Simulation summary

Q: What does GGA-PBEsol give for the (010) surface plane of Al5PAs4 (space group Cm) (8.0 Å thin film)?
A: The electron affinity is 4.38 eV.

Task: estimate the GGA-PBE result for HgPb3SeTe3 (space group Amm2).
Answer: calculated band gap E_g 0.38 eV

Task: estimate the DFT-LDA result for GaIn2SeS3 (space group P3m1) (remark: doubtful: it includes the strain energy of another functional's geometry).
Answer: enthalpy of formation -0.54 eV/atom

Task: estimate the r²SCAN result for MoW2Ta2 (space group R3m).
Answer: D(E) averaged from about 0.4 eV below to about 0.4 eV above E_F 0.504 states/eV per atom

Task: estimate the GGA-PBEsol result for the (110) surface plane of chromium tetraboride (space group Immm) (7.3 Å thin film).
Answer: E_surf 2.69 J/m^2

Q: What does PW91 give for the (010) surface plane of NbLaBa2O6 (space group C2/m) (12.3 Å thin film) (remark: doubtful: it includes the strain energy of another functional's geometry)?
A: The E_surf is 0.93 J/m^2.

Task: estimate the DFT-LDA result for the (11-20) surface plane of WC-type molybdenum phosphide (9.7 Å thin film).
Answer: D(E) averaged from about 0.2 eV below to about 0.2 eV above E_F 0.913 states/eV per atom

Task: estimate the GGA-PBEsol result for GaInScN3 (space group Cm).
Answer: direction-averaged hole mass m_h (harmonic mean) 0.702 m0

Q: What does RPBE give for In substituting for Pb in SrPbNb2O6 (space group P4/mmm) (1 in 4)?
A: The D(E) averaged from about 0.4 eV below to about 0.4 eV above E_F is 0.276 states/eV per atom.

Task: estimate the GGA-PBEsol result for Mg substituting for Al in Ga2AlN2As (space group P3m1) (1 in 4).
Answer: lattice constant a 3.369 Å, lattice constant c 8.737 Å, mean dopant–neighbour distance over the 4 closest atoms 2.123 Å and relative change in volume per atom 1.368 %

Q: What does GGA-PBEsol give for PtSnMn2Cu4S8 (space group Amm2)?
A: The density ρ is 5.244 g/cm3, the mean nearest-neighbour distance is 2.255 Å, the lattice constant a is 7.485 Å, the lattice constant b is 7.499 Å, the lattice constant c is 10.54 Å and the mean Sn–neighbor distance (4 nearest neighbors) is 2.448 Å.

Task: estimate the HSE06@PBE result for the (010) surface plane of Ga2AlInP4 (space group Cm) (7.9 Å thin film).
Answer: electron affinity 3.53 eV

Q: What does GGA-PBEsol give for PtCo3 (space group Cmmm)?
A: The lattice constant a is 5.104 Å, the lattice constant b is 7.142 Å, the lattice constant c is 2.591 Å, the density ρ is 13.08 g/cm3, the mean nearest-neighbour distance is 2.548 Å and the mean Co–neighbor distance (12 nearest neighbors) is 2.556 Å.

Task: estimate the GGA-PBE result for a neutral Si-on-W antisite in tetragonal WSi2 (space group I4/mmm) (27-atom cell, Si-rich) (remark: doubtful: it includes the strain energy of another functional's geometry).
Answer: formation enthalpy 3.80 eV

Q: What does GGA-PBE give for Bi2Sr4O (space group I4/mmm)?
A: The lattice constant a is 5.056 Å, the lattice constant c is 17.66 Å, the density ρ is 5.769 g/cm3, the mean nearest-neighbour distance is 2.905 Å and the shortest nearest-neighbor distance is 2.528 Å.
Experiment gives Bi2Sr4O (I4/mmm) a = 4.995 Å (single crystal, 298 K, single-crystal X-ray diffraction).

Task: estimate the HSE result for the (110) surface plane of sphalerite-type cadmium selenide (6.4 Å thin film).
Answer: electron affinity 3.75 eV
Measurements on CdSe (P63mc) find an electron affinity of 4.87 eV (photoemission ionisation energy minus band gap).

Q: What does DFT-LDA give for the (100) surface plane of Cd3F2Br4 (space group I4/mmm) (15.8 Å thin film)?
A: The calculated band gap E_g is 1.81 eV.

Task: estimate the HSE result for chlorine substituting for oxygen in CuCs3O (space group P63/mmc) (1/6 substitution).
Answer: calculated largest eigenvalue gap in the neighborhood of the Fermi level 1.981 eV, calculated energy separation between the highest filled and lowest empty states 0.000 eV and largest on-site spin moment 0.009 μB

Q: What does MACE-MPA-0 (machine-learned potential) give for niobium substituting for zirconium (site 1 of 2) in Zr2HfGeO8 (space group Pm) (1/4 substitution) (remark: doubtful)?
A: The substitutional energy is 1.82 eV.

Q: What does DFT-LDA give for wurtzite cadmium telluride (remark: doubtful: it includes the strain energy of another functional's geometry)?
A: The enthalpy of formation is -0.35 eV/atom.
Experiment gives CdTe (F-43m) a formation enthalpy of -24 kcal/mol, or -0.52 eV/atom (300 K).

Task: estimate the GGA-PBEsol result for arsenic substituting for tin in tin carbide (space group Pnnm) (dopant: As, 6.25%).
Answer: D(E) averaged from about 0.4 eV below to about 0.4 eV above E_F 0.157 states/eV per atom

Q: What does r²SCAN give for AlMn2As (space group P21)?
A: The D(E) averaged from about 0.2 eV below to about 0.2 eV above E_F is 0.506 states/eV per atom, the DOS spin polarization near E_F is -17.22 % and the largest on-site spin moment is 2.633 μB.

Task: estimate the r2SCAN+D3(BJ) result for B substituting for Si (site 2 of 2) in 4H-SiC (space group P63mc) (1 in 16) (remark: doubtful: it includes the strain energy of another functional's geometry).
Answer: substitutional energy 2.68 eV

Task: estimate the r2SCAN+D3(BJ)-ATM result for a 2D form of berndtite (tin disulfide) (space group P-3m1) (1L).
Answer: cleaving energy 0.22 J/m^2

Q: What does r²SCAN give for Al4In3LuO12 (space group R3)?
A: The V/N is 10.2 Å^3/atom.

Q: What does SevenNet-l3i5 (machine-learned potential) give for SnSiO4 (space group Cmmm)?
A: The frequency of the highest optical mode at Γ in the computed cell is 800.2 cm⁻¹.

Q: What does GGA-PBEsol give for the (010) surface of La2PtAu (space group Amm2) (7.9 Å film)?
A: The E_surf is 1.07 J/m^2.

Task: estimate the PBE0@PBE result for a 2D form of gallium(II) sulfide (space group P63mc) (number of layers: 2).
Answer: ionization energy 6.82 eV
Experiment gives GaS (P63/mmc) an ionisation energy of 6.5 eV (ultraviolet photoemission in ultrahigh vacuum).

Q: What does HSE06@PBE give for a 2D form of GaInSe2 (space group Cm) (number of layers: 2)?
A: The calculated direct gap E_g,dir is 1.960 eV.

Task: estimate the r²SCAN result for the neutral cobalt vacancy in In9Co2K (space group P6/mmm) (cell size N_atoms = 24).
Answer: D(E) averaged from about 0.4 eV below to about 0.4 eV above E_F 0.337 states/eV per atom

Q: What does PBE+D3(BJ) give for Br substituting for Te in Bi2TeI (space group R-3m) (25% Br) (remark: doubtful)?
A: The total spin magnetic moment of the cell is 0.306 μB and the largest on-site spin moment is 0.098 μB.

Task: estimate the DFT-LDA result for the (100) surface plane of Ni2LaP2 (space group I4/mmm) (6.0 Å thin film).
Answer: workfunction 4.02 eV